DFT results

MoO2Cl2 (space group Cc), sheet, 2 layers
functional: HISS
calculated VBM–CBM gap: 3.67 eV

tetragonal Mn₄Nb₅W (110) surface (space group P4/mmm), 8.7 Å slab
functional: HSE06
remark: doubtful
magnetic moment: 0.61 μ_B/atom

Sc4CS3 (space group I4/mmm), (100) surface, 12.6 Å film
functional: r2SCAN
E_surf: 0.70 J m-2

Cu2Ti3O8 (space group C2/m), Sb substituting for Ti (site 1 of 2), 1 in 6
functional: HSE06
remark: not the ground state; doubtful: it includes the strain energy of another functional's geometry
ΔE_sub: 6.39 eV

BaCa2Au2 (space group Cmc21), neutral Ca vacancy (4-fold site), 30-atom cell
functional: WC
near-Fermi-level density of states (DOS, window half-width ≈ 0.4 eV): 0.673 states/eV per atom

tetragonal F₃Li₂Rb (100) surface (space group I4/mmm), 5.8 Å slab
functional: r2SCAN
E_vac − E_VBM: 7.10 eV

trigonal CdMgTe₄Zn₂ (112̄0) surface (space group P3m1), 8.8 Å slab
functional: PBEsol
E_surf: 0.25 J m-2

triclinic cupric tungstate
functional: HSE06
remark: not the ground state
calculated energy gap between occupied and unoccupied states: 2.929 eV
highest spin magnetic moment among all atomic sites: 0.781 μB
observed: ordered moment 0.67 μB (for Cu)